DFT results

According to PBEsol, tetragonal GaAgPdPt in P4mm has a DOS near E$_F$ (about ±0.2 eV) of 0.264 states/eV per atom, an average Fermi velocity of 9.236 10⁵ m/s, a Hill shear modulus of 55.46 GPa, an E$_{VRH}$ of 150.4 GPa, an elastic stiffness c11 of 252.9 GPa and an elastic stiffness c12 of 120.8 GPa.
According to r2SCAN, cubic Zn$_3$BeTe$_4$ in P$\bar{4}$3m (under biaxial strain of -3% in the (001) plane) has a D$_{calc}$ of 5.676 g/cm³, a mean distance to the closest neighbouring atom of 2.518 Å, a minimum first-shell coordination distance d$_{min}$ of Be of 2.460 Å, a largest Be–ligand distance in the first coordination shell of 2.460 Å and a (001) out-of-plane strain of 2.970 %.
When unstrained GaAs0.5Sb0.5 (alloy, F-43m) is measured, the band gap is 0.81 eV. According to HSE06, monoclinic Ga$_2$AsSb in Cm (-3% [100] uniaxial strain) has a computed direct band gap of 0.810 eV.
At the HSE06 level, MgZrZn2 in Amm2 (remark: doubtful: it includes the strain energy of another functional's geometry) shows an E$_f$ of -0.14 eV per atom.
According to PBEsol, monoclinic CdBaH$_2$O$_2$F$_2$ in Pm (remark: doubtful) has a hole conductivity effective mass (directional harmonic mean) of 2.548 m_e.
According to r2SCAN, Sc6Sn2C in Fm-3m has a D$_{calc}$ of 4.649 g/cm³, a mean distance to the closest neighbouring atom of 2.438 Å, a unit cell dimension a of 9.052 Å and an average distance from the C site to its 6 nearest neighbors of 2.220 Å.
According to PET-OMat-S (machine-learned potential), monoclinic Al$_2$Sr$_3$As$_3$P in C2 (+1.2% [100] uniaxial strain) (remark: without LO-TO splitting) has an ω$_{max}$(Γ) of 377 1/cm.
At the PBEsol level, RbAlSi in P-6m2 shows an atomic volume of 29.6 A^3/atom.
At the LDA level, tetragonal SnGaKS$_4$ in I$\bar{4}$ shows an atomic volume of 26.2 A^3/atom.
At the vdW-DF2 level, orthorhombic Ni$_2$Rh$_3$TiHf$_2$B in Amm2 shows a DOS near E$_F$ (about ±0.4 eV) of 0.566 states/eV per atom and an E$_{mix}$ (ref. Hf$_3$Rh$_3$Ni$_2$B and Ti$_3$Rh$_3$Ni$_2$B, both P$\bar{6}$2m) of 10.13 meV/atom.
According to HSE06, trigonal AlInBP$_3$ in P3m1 has an E$_f$ of -0.16 eV per atom.
At the MACE-MPA-0 (machine-learned potential) level, orthorhombic MgScTiCSn in Pmmm (+2.25% [010] uniaxial strain) shows a strain energy per atom of 3.183 meV/atom and a σ$_{uniaxial}$ (tensile > 0) of 2.571 GPa.
At the r²SCAN+SOC level, orthorhombic Al$_4$CuTi in Cmmm shows an atomic volume of 18.0 A^3/atom.
According to HISS, Mn3ZnO4 in P-43m (remark: not the ground state) has a net magnetic moment μ of 1.88 μB per atom.
Measurements on unstrained CuInS2 (I-42d) find a band gap of 1.5 eV (optical absorption and thermoreflectance). At the HSE06 level, CuAu-ordered CuInS2 in P-4m2 (+1% biaxial strain in the (001) plane, other dimensions held) shows a computed bandgap energy of 1.14 eV.
At the PET-OMAD-S (machine-learned potential) level, orthorhombic B$_5$N$_3$AsP in Amm2 shows an atomic volume of 10.5 A^3/atom.
At the PBEsol level, trigonal BiMgKCl$_6$ in P312 shows an elastic stiffness c33 of 13.37 GPa, an elastic stiffness c44 of 6.67 GPa, a ν (Hill average) of 0.316, a longitudinal acoustic velocity (polycrystalline average) of 2.837 km/s, a shear sound speed (polycrystalline) of 1.473 km/s and a Debye temperature from elastic constants of 158.0 K.
According to PET-OMAD-S (machine-learned potential), tetragonal In$_4$PAsBi$_2$ in P$\bar{4}$2m has an atomic volume of 31.9 A^3/atom.
At the N12 level, beta-silyl rubidium shows a CBM effective mass of 0.70 m_e.
At the optB86b-vdW level, tetragonal NiCo$_2$Y$_3$ in P4/mmm shows a net magnetic moment μ of 0.17 μB per atom.
At the PBEsol level, TiMnRhSi in F-43m shows an incompressibility of 242 GPa.
In experiments on unstrained BaZrO3 (cubic perovskite, Pm-3m), the smallest direct gap is 4.86 eV (UV-visible transmittance). According to HISS+SOC, cubic BZO (+1.5% shear, axes [110] and [001]) has a computed direct band gap of 5.667 eV.
In the lab, WS2 (R3m) shows an optical gap of 2.07 eV (3R). According to HSE06+D3, 3R-tungsten disulphide has a computed bandgap energy of 1.72 eV.
According to MS1, beta-barium fluorozirconate has a computed direct band gap of 7.077 eV.